DFT results

Se2Si (P3121), +0.5% biaxial strain in the (0001) plane | GGA-PBEsol | volume per atom 24.9 Å3/atom; vs measured: unstrained Se2Si (Ibam): volume 28.25 Å³/atom (diffraction)
gamma-O3W, -1% biaxial strain in the (001) plane | GGA-PBEsol | volume per atom 13.5 Å3/atom; vs measured: unstrained O3W (P21/c): volume 13.24 Å³/atom (diffraction)